DFT results

LaSeCl [F-43m] by DD-r²SCANH (remark: doubtful: the result may have an error that comes from the set-up or the analysis) -> median energy of the optical transitions 7.870 eV
RuCuAl4 [R-3m] by DFT-HSE06 -> volume 16.4 Å³/atom
rock-salt BaO [Fm-3m], uniaxial [001] strain of +2.4% by DFT-r2SCAN -> computed smallest direct gap 2.326 eV; vs observed: unstrained BaO (NaCl type, Fm-3m): smallest direct gap 3.98 eV (single crystal, 2 K, direct gap at X point)
KNa₂ZnH₅ [Immm] by AM05 -> volume 13.0 Å³/atom
chalcopyrite AgInTe₂, under biaxial strain of -2.4% in the (100) plane, other dimensions fixed by DFT-HSE06 (remark: without LO-TO splitting) -> highest zone-center phonon frequency 179 cm-1; vs observed: unstrained AgInTe2 (I-42d): highest zone-centre phonon 168 cm⁻¹ (far-infrared reflectivity)
YZr₂N₃ [I4/mmm], (001) biaxial strain, ε = +1% by DFT-r2SCAN -> volume 13.0 Å³/atom
VMo2S5Se [P3m1] by r²SCAN+D3(BJ) -> density of states within about 0.2 eV of the Fermi level 0.133 states/eV per atom, spin polarisation near the Fermi level -62.37 %, largest spin moment on one atom 0.944 μB
CuHf₂Sb₃ [P-4m2] by DFT-r2SCAN -> density of states within about 0.2 eV of the Fermi level 0.481 states/eV per atom, shear modulus (Hill average) 49.39 GPa, Young's modulus (Hill average) 127.3 GPa, elastic constant C11 150.9 GPa, elastic constant C12 77.24 GPa, elastic constant C13 68.78 GPa